DFT results

[SOGGA11] Na₂CsSbS₄ (space group No. 121): calculated electronic band gap = 3.0 eV
[DFT-HSE06] Ru2Si (space group Fm-3m), at 8 GPa: calculated electronic band gap = 0.0 eV
[M06-HF] IrAgCs₂Cl₆ (space group No. 164): calculated electronic band gap = 9.6 eV
[AM05] AlIn₄PAs₄ (space group No. 44): calculated electronic band gap = 0.2 eV
[GLLB-SC] ZnSiN₂ (space group No. 166), +1.5% uniaxial strain along [0001], other dimensions held: calculated electronic band gap = 3.9 eV
[r2SCANh] Ga₂Mg₃O₆ (space group No. 160): calculated electronic band gap = 4.1 eV
[DFT-r2SCAN] LiZn2InSe4 (space group I-42m): calculated electronic band gap = 2.0 eV
[mBJ] CuInSiSe4 (space group I-4), on the lattice of CuGaSiSe4: calculated electronic band gap = 1.9 eV
[DFT-HSE06] CaBaI₄ (space group No. 65): calculated electronic band gap = 4.3 eV
[DFT (LDA)] Al₂Ga₃N₅ (space group No. 160): calculated electronic band gap = 2.6 eV [experiment: Al0.4Ga0.6N (alloy, wurtzite, P63mc): band gap 4.22 eV (film, 295 K, optical transmission)]
[HSEsol+SOC] AgKO₂ (space group No. 15): calculated electronic band gap = 3.0 eV
[HSE12] L12 InNi₃: calculated electronic band gap = 0.0 eV [experiment: InNi3 (P63/mmc): band gap 0 eV (a metal, no gap)]